Simulation summary

DFT-r2SCAN gives MnCoAl2 (space group P4/mmm) a maximum on-site magnetic moment of 2.90 Bohr magnetons, a μ_0M_s of 0.60 T, an abs(P(E_F)) of 10 % and an energy advantage of parallel spin alignment over the best alternative arrangement of 58 meV per magnetic atom.
DFT-r2SCAN gives Ir3ZrRhBi3O14 (space group R-3m) (remark: the magnetic order is undecided) a maximum on-site magnetic moment of 0.09 Bohr magnetons, a μ_0M_s of 0.03 T, an abs(P(E_F)) of 8 % and an energy advantage of parallel spin alignment over the best alternative arrangement of 1.6 meV per magnetic atom.
DFT-r2SCAN predicts that Al2MnCr3 (space group P4mm) has a maximum on-site magnetic moment of 3.32 Bohr magnetons, a μ_0M_s of 0.09 T and an abs(P(E_F)) of 5 %.
r2SCAN+rVV10 predicts that CoGaNbS4 (space group Pc) has a maximum on-site magnetic moment of 2.11 Bohr magnetons, a μ_0M_s of 0.00 T and an energy advantage of parallel spin alignment over the best alternative arrangement of -111 meV per magnetic atom.
DFT-r2SCAN predicts that CuNiF8 (space group C2) has a maximum on-site magnetic moment of 0.53 Bohr magnetons, a μ_0M_s of 0.10 T and an energy advantage of parallel spin alignment over the best alternative arrangement of 2 meV per magnetic atom.
r2SCAN+rVV10 predicts that HfCoS3 (space group P-3m1) has a maximum on-site magnetic moment of 1.78 Bohr magnetons, a μ_0M_s of 0.00 T and an energy advantage of parallel spin alignment over the best alternative arrangement of -117 meV per magnetic atom.
r2SCAN+U gives PtMnNiO5 (space group Cc) (remark: the magnetic order is undecided) a maximum on-site magnetic moment of 2.57 Bohr magnetons, a μ_0M_s of 0.00 T and an energy advantage of parallel spin alignment over the best alternative arrangement of -3.9 meV per magnetic atom.
DFT-r2SCAN predicts that Nb8TiCrO7 (space group P4/mmm) (remark: the magnetic order is undecided) has a maximum on-site magnetic moment of 3.09 Bohr magnetons, a μ_0M_s of 0.00 T, an abs(P(E_F)) of 0.00 % and an energy advantage of parallel spin alignment over the best alternative arrangement of -3 meV per magnetic atom.
r2SCAN+U gives VO2(M1) (space group P21/c) (remark: the magnetic order is undecided) a maximum on-site magnetic moment of 0.82 Bohr magnetons, a μ_0M_s of 0.39 T and an energy advantage of parallel spin alignment over the best alternative arrangement of 0.0 meV per magnetic atom.
DFT-r2SCAN predicts that Pd5NiTe (space group P4/mmm) has a maximum on-site magnetic moment of 1.39 Bohr magnetons, a μ_0M_s of 0.00 T, an abs(P(E_F)) of 18 % and an energy advantage of parallel spin alignment over the best alternative arrangement of -8 meV per magnetic atom.
DFT-r2SCAN predicts that Ti3PbN (space group Pm-3m) has a maximum on-site magnetic moment of 0.64 Bohr magnetons, a μ_0M_s of 0.48 T, an abs(P(E_F)) of 22 % and an energy advantage of parallel spin alignment over the best alternative arrangement of 7 meV per magnetic atom.
When Fe4MnB2P (alloy, tetragonal Cr5B3 type, I4/mcm) is measured, the saturation moment per atom is 0.9387 μB (5 K, SQUID magnetometry). DFT-r2SCAN predicts that Fe4MnB2P (space group I4/mcm) has a maximum on-site magnetic moment of 2.69 Bohr magnetons, a μ_0M_s of 1.67 T, an abs(P(E_F)) of 23 % and an energy advantage of parallel spin alignment over the best alternative arrangement of 25 meV per magnetic atom.
DFT-r2SCAN gives Al3RuFe2 (space group P4/mmm) a maximum on-site magnetic moment of 2.16 Bohr magnetons, a μ_0M_s of 0.00 T, an abs(P(E_F)) of 0.00 % and an energy advantage of parallel spin alignment over the best alternative arrangement of -67 meV per magnetic atom.
DFT-r2SCAN gives LiTiO2 (space group I41/amd) a maximum on-site magnetic moment of 0.29 Bohr magnetons, a μ_0M_s of 0.00 T, an abs(P(E_F)) of 0.00 % and an energy advantage of parallel spin alignment over the best alternative arrangement of -5 meV per magnetic atom.
DFT-r2SCAN predicts that Li5O12 (space group P2/m) (remark: the magnetic order is undecided) has a maximum on-site magnetic moment of 0.45 Bohr magnetons, a μ_0M_s of 0.48 T, an abs(P(E_F)) of 100 % and an energy advantage of parallel spin alignment over the best alternative arrangement of 10 meV per magnetic atom.
r2SCAN+rVV10 predicts that Mn2GeSe5 (space group P3m1) (remark: the magnetic order is undecided) has a maximum on-site magnetic moment of 3.53 Bohr magnetons, a μ_0M_s of 0.43 T, an abs(P(E_F)) of 87 % and an energy advantage of parallel spin alignment over the best alternative arrangement of 3 meV per magnetic atom.
DFT-r2SCAN gives RuAl2O5 (space group C2/c) a maximum on-site magnetic moment of 1.12 Bohr magnetons, a μ_0M_s of 0.00 T and an energy advantage of parallel spin alignment over the best alternative arrangement of -28 meV per magnetic atom.
DFT-r2SCAN predicts that MoNa4Se5 (space group R-3m) has a maximum on-site magnetic moment of 0.42 Bohr magnetons, a μ_0M_s of 0.02 T, an abs(P(E_F)) of 78 % and an energy advantage of parallel spin alignment over the best alternative arrangement of 9 meV per magnetic atom.
r2SCAN+U gives ZnSn2VO6 (space group R3) (remark: the magnetic order is undecided) a maximum on-site magnetic moment of 2.23 Bohr magnetons, a μ_0M_s of 0.00 T, an abs(P(E_F)) of 0.00 % and an energy advantage of parallel spin alignment over the best alternative arrangement of -1 meV per magnetic atom.
r2SCAN+U gives Mn2CoZnMgLiO8 (space group P212121) (remark: the magnetic order is undecided) a maximum on-site magnetic moment of 2.61 Bohr magnetons, a μ_0M_s of 0.00 T and an energy advantage of parallel spin alignment over the best alternative arrangement of 0.0 meV per magnetic atom.
DFT-r2SCAN gives Mn2YTmC2 (space group P-4m2) (remark: 4f moments left out) a maximum on-site magnetic moment of 2.88 Bohr magnetons, a μ_0M_s of 0.00 T, an abs(P(E_F)) of 0.00 % and an energy advantage of parallel spin alignment over the best alternative arrangement of -130 meV per magnetic atom.
DFT-r2SCAN predicts that RhSc2O5 (space group C2/c) (remark: the magnetic order is undecided) has a maximum on-site magnetic moment of 0.47 Bohr magnetons, a μ_0M_s of 0.13 T, an abs(P(E_F)) of 42 % and an energy advantage of parallel spin alignment over the best alternative arrangement of 0.0 meV per magnetic atom.
DFT-PBEsol predicts that CoNi2Cu2 (space group R-3m) (remark: the magnetic order is undecided) has a maximum on-site magnetic moment of 1.71 Bohr magnetons, a μ_0M_s of 0.00 T, an abs(P(E_F)) of 0.00 % and an energy advantage of parallel spin alignment over the best alternative arrangement of -2 meV per magnetic atom.
DFT-r2SCAN predicts that Y5B (space group R-3m) (remark: the magnetic order is undecided) has a maximum on-site magnetic moment of 0.42 Bohr magnetons, a μ_0M_s of 0.18 T, an abs(P(E_F)) of 4 % and an energy advantage of parallel spin alignment over the best alternative arrangement of 0.0 meV per magnetic atom.